formula & symmetry & system & theory & remark & result & measured \\
\hline
ZnO (zinc(II) oxide) & F-43m, cubic & Zn-site Mn (MnZn), 1 in 27 & HSE06 & doubtful & computed largest energy gap near the Fermi level 1.689 eV & undoped ZnO (zinc blende, F-43m): band gap 3.27 eV \\
SnSi4 & Imm2, orthorhombic & - & HSE06 & - & computed largest energy gap near the Fermi level 0.535 eV; computed HOMO-LUMO gap 0.535 eV & - \\
BaPbHf2O6 & Amm2 & Sb substituting for Pb, 1 in 4 & HISS & - & computed largest energy gap near the Fermi level 3.155 eV; computed HOMO-LUMO gap 2.056 eV; net μ_spin per cell 1 μB; largest atomic spin magnetic moment 0.170 μB & - \\
CdZnSe2 & C2, monoclinic & neutral Zn vacancy defect (VZn) (site 1 of 3), 36-atom cell & PBEsol & - & computed largest energy gap near the Fermi level 0.810 eV; computed HOMO-LUMO gap 0.000 eV & undoped CdZnSe2 (alloy, F-43m): band gap 2.1 eV (experimental value quoted from Adachi's 2009 compilation) \\
W2SSe3 & P3m1 & Mo substituting for W (site 4 of 4), 1 in 12 & HISS & - & computed largest energy gap near the Fermi level 1.285 eV; computed HOMO-LUMO gap 1.285 eV & - \\
Mg3S2Se & Cc, monoclinic & neutral Mg vacancy defect (VMg) (site 2 of 3), 72-atom cell & r2SCAN & - & computed largest energy gap near the Fermi level 3.048 eV; computed HOMO-LUMO gap 0.000 eV & - \\
Mg3CdO4 & Cmmm, orthorhombic & O-site S (SO) (next to 1 Cd and 5 Mg), 1 in 16 & HSE06 & - & computed largest energy gap near the Fermi level 3.678 eV; computed HOMO-LUMO gap 3.678 eV & - \\
In2Al3P5 & I-4m2 & - & HSE06 & - & computed largest energy gap near the Fermi level 2.062 eV; computed HOMO-LUMO gap 2.062 eV & - \\
Cd8Se3Te5 & Cm & - & HSE06 & - & computed largest energy gap near the Fermi level 1.373 eV; computed HOMO-LUMO gap 1.373 eV & - \\
Sb2Se2Te & R-3m, rhombohedral & - & evGW0@r2SCAN & - & computed largest energy gap near the Fermi level 0.436 eV; computed HOMO-LUMO gap 0.436 eV & - \\
ZrI4 (zirconium(IV) iodide) & C2/c, monoclinic & neutral I vacancy defect (VI) (site 3 of 4), 40-atom cell & r2SCAN+D3(BJ) & - & computed largest energy gap near the Fermi level 1.322 eV; computed HOMO-LUMO gap 0.528 eV & - \\
CdSnSiO5 & C2/c, monoclinic & neutral Si-on-Sn antisite defect (SiSn), 48-atom cell & r2SCAN & - & computed largest energy gap near the Fermi level 2.767 eV; computed HOMO-LUMO gap 2.767 eV & - \\